Calculated properties

We ran r2SCAN on Sr2MnBiO6 (C2/m) and found that its ρ is 6.740 g/cm³, its mean distance to the closest neighbouring atom is 2.073 Å, its unit-cell parameter a is 9.841 Å, its b is 5.686 Å, its lattice parameter c is 5.769 Å and its cell angle beta (conventional cell) is 125.2 degrees.

We ran TPSS on the (100) surface of KBiO2 (C2/c) (6.4 Å film) and found that its VBM depth below vacuum is 4.89 eV.

As measured, SrY2O4 (Pnma) has a volume of 14.58 Å³/atom (diffraction). When SrY2O4 (Cmcm) is calculated with r2SCAN, the mean atomic volume is 14.9 Å^3/atom.

We ran PET-MAD-S 1.6+D3(BJ) (machine-learned potential) on a sheet of InSbS₂Se (P2₁/m) (thickness 1 layer) and found that its cleaving energy is 0.53 J m-2.

We ran mBEEF on Mn_Hf (site 1 of 3) in HfTaC₂ (hafnium tantalum carbide) (P3m1) (site fraction 1/9) (remark: doubtful: the run may have ended in a false, metastable or unconverged electronic or spin state) and found that its DOS within ~0.4 eV of EF is 0.277 states/eV per atom, its spin polarization P close to the Fermi level is 1.98 %, its total spin magnetic moment of the cell is 0.211 μB and its largest on-site spin moment is 0.125 μB.

We ran PBEsol on Br_O (6-fold site) in orthorhombic perovskite NbKO₃ (site fraction 1/18) (remark: doubtful: the cell isn't fully relaxed) and found that its calculated largest energy gap near the Fermi level is 1.656 eV and its calculated highest occupied to lowest unoccupied eigenvalue gap is 0.000 eV.

As measured, bulk PdIn (B2, Pm-3m) has a band gap of 0 eV (a metal, no gap). When an intermetallic PdIn(001) slab (P2₁3) (7.8 Å thick) is calculated with TM, the calculated energy band gap is 0.00 eV.

We ran r²SCAN+D3(BJ)-ATM on La₆NbO₁₂ (lanthanum niobium oxide) (R-3) and found that its mean atomic volume is 16.0 Å^3/atom.

When Va_In[0] (site 4 of 5) in ordered In₀.₆₂₅Ga₀.₃₇₅Se₀.₆₂₅S₀.₃₇₅ (P3m1) (48-atom cell, μi = μi(pure element)) is calculated with rVV10, the ΔEf is 3.06 eV.

When Ga_Al[0] in intermetallic LaPdGa₂Al₄ (P4/mmm) (32-atom cell, μi = μi(pure element)) is calculated with PBEsol (remark: doubtful), the ΔEf is 0.14 eV.

We ran LDA on a sheet of SiSSe (P2₁/c) (N = 3 layers) (remark: doubtful: the cell may not be fully relaxed) and found that its calculated lowest direct bandgap is 2.818 eV.

When an intermetallic TaW₂Mo(110) slab (F-43m) (6.7 Å thick) is calculated with rev-vdW-DF2, the workfunction is 4.93 eV.

When SrLa₃Ti₄O₁₂ (strontium lanthanum titanium oxide) (Pmm2) is calculated with HSE06, the DOS within ~0.4 eV of EF is 0.299 states/eV per atom.

We ran RS-DDH on YLiB₄H₁₆ (P-42m) and found that its calculated largest energy gap near the Fermi level is 8.584 eV and its calculated highest occupied to lowest unoccupied eigenvalue gap is 8.584 eV.

We ran WC on a TiSi2-type TiGe₂(001) slab (8.7 Å thick) (remark: doubtful: it includes the strain energy of another functional's geometry) and found that its surface energy γ is 1.73 J m-2.

When Ag substituting for Sr in Sr2SnO4 (Cmce) (1 in 8) is calculated with r2SCAN, the unit-cell parameter a is 5.716 Å, the b is 12.70 Å, the lattice parameter c is 5.711 Å, the average distance from the impurity site to the 8 nearest atoms is 2.770 Å and the change in average atomic volume is -0.445 %.

When Li_Cu in intermetallic Rh₃Cu (I4/mmm) (site fraction 1/8) is calculated with PBEsol+DMFT, the largest long-lived d-shell local moment in the paramagnetic state is 0.134 μB and the largest instantaneous d-electron local moment is 1.289 μB.

When Nb_Hf[0] (site 5 of 5) in TiHf₅NbC₇ (titanium hafnium niobium carbide) (Cm) (42-atom cell, μi = μi(pure element)) is calculated with r2SCAN, the ΔEf is 0.55 eV.

When Va_Br[0] (3-fold site) in ordered Cs₀.₆Li₀.₄Br (Imm2) (periodic cell with 30 atoms) is calculated with vdW-DF2, the total spin magnetic moment of the cell is 1.011 μB and the largest on-site spin moment is 0.022 μB.

We ran mBEEF on Nᵢ[0] in intermetallic MnIr₈ (I4/mmm) (periodic cell with 27 atoms) and found that its DOS within ~0.4 eV of EF is 0.864 states/eV per atom, its spin polarization P close to the Fermi level is 12.55 %, its total spin magnetic moment of the cell is 5.108 μB and its largest on-site spin moment is 3.204 μB.

When an ordered ZnSn₀.₅Ge₀.₅As₂(100) slab (I-4) (5.7 Å thick) is calculated with r2SCAN, the VBM depth below vacuum is 5.11 eV.

We ran r²SCAN+rVV10 on W_Nb in 2H-NbSe₂ (P6₃/mmc) (site fraction 1/8) and found that its unit-cell parameter a is 3.446 Å, its lattice parameter c is 13.00 Å, its average distance from the impurity site to the 6 nearest atoms is 2.552 Å and its change in average atomic volume is -0.910 %.

When an ordered Hg₀.₅Zn₀.₅Se₀.₂₅Te₀.₇₅(11-20) slab (P3m1) (4.4 Å thick) is calculated with WC (remark: doubtful: it includes the strain energy of another functional's geometry), the surface energy γ is 0.24 J m-2.

When intermetallic Ni₃AlAg₂Cu₉ (Cm) is calculated with EAM (force field), the bulk modulus B is 111 GPa.

We ran HSE06 on an intermetallic V₅RhPt₄(110) slab (P4/mmm) (3.8 Å thick) and found that its workfunction is 4.70 eV.

We ran r2SCAN on PtCuAl6 (Pmmm) (remark: doubtful: the k-mesh, or the interpolation on it, may be too coarse) and found that its unit-cell parameter a is 2.777 Å and its b is 5.621 Å.

When a neutral La vacancy in La2AuGa7 (P-4m2) (30-atom cell, from the pure elements) is calculated with r2SCAN, the ΔEf is 3.68 eV.

When an ordered Ba₂.₅Ca₀.₅Mg₂(101) slab (P4/mmm) (4.2 Å thick) is calculated with PBEsol, the workfunction is 2.67 eV.

When an intermetallic Ni₅Ga₆(001) slab (Immm) (5.9 Å thick) is calculated with r2SCAN, the DOS within ~0.2 eV of EF is 0.548 states/eV per atom.

When SbH4Br (P4/nmm) is calculated with HSE06+BSE, the n(589 nm) with excitonic effects is 2.338.

When Cd_Ga (site 2 of 7) in ordered Ga₀.₈₇₅Al₀.₁₂₅P₀.₅As₀.₅ (R3m) (doped with 14.3% cadmium) is calculated with mTASK, the calculated highest occupied to lowest unoccupied eigenvalue gap is 0.000 eV.

We ran LDA on AgCd₂AlS₄ (silver cadmium aluminum sulfide) (I-42m) and found that its ΔEf is -0.76 eV/atom.